DFT results

Formula; Space group; System; Theory; Remark; Result; experimental value
stishovite (silica); -; (110)-oriented surface, film thickness 11.9 Å; GGA-PBEsol; -; computed bandgap 3.97 eV; bulk SiO2 (P42/mnm): optical gap = 8.75 eV (single crystal, 290 K, optical absorption threshold)
B1 scandium antimonide; -; (001)-oriented surface, film thickness 11.8 Å; PET-MAD-S 1.6 (machine-learned potential); -; surface energy per unit area 0.58 J/m2; -
MnPdGe; No. 189; (10-10)-oriented surface, film thickness 4.1 Å; GGA-PBEsol; -; "nearest-neighbor distance averaged over all atoms 2.547 angstrom; separation of the film's two opposite outermost atomic planes 2.352 angstrom; minimum nearest-neighbour distance 2.479 angstrom"; -
MgCdZn2O4; No. 38; -; GGA-PBE; -; V/N 13.9 Å³ per atom; -
W3S4Se2; Cm; sheet, 1 layer; rev-vdW-DF2; doubtful; E_vac − E_CBM 3.64 eV; -
Os4Cd3Si3; No. 12; neutral Si-site vacancy (next to 2 Cd, 5 Os and 5 Si), vs. pure elements, 30 atoms/cell; r²SCAN; -; defect formation energy 2.42 eV; -
hafnium titanate; -; (001) slab, about 7 Å thick, orientation given in the ordered crystal's axes, with tellurium in place of the outermost oxygen; HSE; -; computed bandgap 1.10 eV; -
MoSeTe; -; neutral Mo-on-Se antisite in a sheet, 36-atom supercell; GGA-PBEsol; doubtful; maximum site-projected spin moment 1.138 Bohr magnetons; -
Sn2GeSi; No. 160; -; r²SCAN; -; mean density of states in a window of roughly ±0.4 eV centred on EF 0.154 states/eV per atom; -
HfZrC2; P4/mmm; -; GGA-PBE; -; "a 3.309 angstrom; unit-cell parameter c 4.678 angstrom"; -
RuRh3Ni2; No. 12; -; GGA-PBEsol; -; formation energy 0.08 eV/atom; -
Ga5P2As2Sb; No. 160; -; PET-MAD-S 1.6+D3(BJ) (machine-learned potential); -; frequency of the lowest Γ-point optical mode (negative values denote imaginary frequencies) 41.01 cm-1; -
TiVGe2; No. 44; -; GGA-PBEsol; -; compression modulus 143 GPa; -
CoNiBr4; No. 12; -; AM05; -; computed bandgap 0.00 eV; -
Ga2AlP2Sb; No. 156; (11-20)-oriented surface, film thickness 8.1 Å; PW91; doubtful: it includes the strain energy of another functional's geometry; surface energy per unit area 0.54 J/m2; -
layered LiTiO2; -; (11-20)-oriented surface, film thickness 8.6 Å; DFT-LDA; -; computed bandgap 0.00 eV; -
CdCl2-type nickel chloride; -; atomically thin sheet, 3-layer; r²SCAN; -; maximum site-projected spin moment 1.599 Bohr magnetons; -
In2Ga3P2As3; No. 44; (010)-oriented surface, film thickness 4.1 Å; GGA-PBEsol; -; surface energy per unit area 0.56 J/m2; -
rock-salt ZrC; Fm-3m; -; MACE-MPA-0 (machine-learned potential); -; "Voigt–Reuss–Hill shear modulus 187.9 GPa; isotropic Young's modulus in the Voigt–Reuss–Hill (VRH) scheme 459.7 GPa; stiffness matrix element C11 528.3 GPa; stiffness matrix element C12 151.6 GPa; stiffness matrix element C44 187.5 GPa; Poisson's ratio νH in the Hill approximation 0.224"; shear modulus = 172 GPa (single crystal, 298 K), Young's modulus = 400 GPa (B1), C11 = 472 GPa (single crystal, 298 K, carbon-deficient, ZrC0.89 to ZrC0.94), C12 = 99 GPa (rock salt, single crystal), C44 = 159.3 GPa (cubic, single crystal, 298 K), Poisson's ratio = 0.196 (cubic, polycrystal, 293 K)
TlIn2P3; No. 156; (11-20)-oriented surface, film thickness 4.2 Å; GGA-PBEsol; -; surface energy per unit area 0.51 J/m2; -
TiNbAl6; No. 12; (010)-oriented surface, film thickness 7.7 Å; GGA-PBE; -; mean density of states in a window of roughly ±0.2 eV centred on EF 0.644 states/eV per atom; -
HfVS4; No. 10; atomically thin sheet, 1 layer thick; GGA-PBE; -; magnetic moment 0.17 μB/atom; -
stannous fluoride; No. 92; (001)-oriented surface, film thickness 6.4 Å; PBE0@PBE; -; computed direct band gap 5.001 eV; -
A15 triniobium aluminide; No. 223; neutral Al-site vacancy, 32-atom supercell; r²SCAN; -; "average outward breathing displacement of the defect's nearest neighbours 0.013 angstrom; max. displacement of host atoms 0.019 angstrom"; -
SnGeSiN4; No. 9; In-on-Sn substitution, 1 of 4 replaced; r2SCANh; doubtful: the moment doesn't fit the electron count, so bands are partly filled on this k-mesh; "computed largest spacing between adjacent energy levels near the Fermi level 2.257 eV; computed energy gap between occupied and unoccupied states 0.000 eV; net spin magnetic moment per cell 0.748 Bohr magnetons; maximum site-projected spin moment 0.169 Bohr magnetons"; -
Y2Sc2AlN5; No. 160; O-on-N substitution (next to 6 Y), 1 of 15 replaced; DFT-LDA; doubtful: it includes the strain energy of another functional's geometry; substitutional energy -3.24 eV; -
WVO4; No. 65; (010)-oriented surface, film thickness 10.1 Å; DFT-LDA; -; "nearest-neighbor distance averaged over all atoms 1.892 angstrom; separation of the film's two opposite outermost atomic planes 9.644 angstrom; minimum nearest-neighbour distance 1.765 angstrom"; -
In2Ga2As3Sb; No. 160; Sn-on-In substitution (next to 4 As), 1 of 8 replaced; PET-OMat-S (machine-learned potential); -; substitutional energy 0.46 eV; -
ScCuSi; No. 189; -; GGA-PBEsol; -; "a 6.319 angstrom; unit-cell parameter c 3.905 angstrom; ρ 5.039 g cm⁻³; nearest-neighbor distance averaged over all atoms 2.537 angstrom; average distance from Cu to its 12 nearest neighbors 2.758 angstrom"; a = 6.426, c = 3.922 Å (Fe2P type, X-ray powder diffraction), density = 4.85 g/cm³ (Fe2P type, X-ray density, X-ray powder diffraction)
CdPtF6; R-3; neutral Cd-on-Pt antisite, 32-atom cell, from the pure elements; DFT-LDA; doubtful: it includes the strain energy of another functional's geometry; defect formation energy 0.67 eV; -
zirconium; -; (10-10) slab, t ≈ 11 Å, outermost Zr atoms replaced with Ti; DFT-LDA; -; "mean density of states in a window of roughly ±0.2 eV centred on EF 1.736 states/eV per atom; maximum site-projected spin moment 0.000 Bohr magnetons"; -
wurtzite aluminum phosphide; No. 186; (10-10)-oriented surface, film thickness 6.7 Å; DFT-LDA; -; ionization energy 5.89 eV; -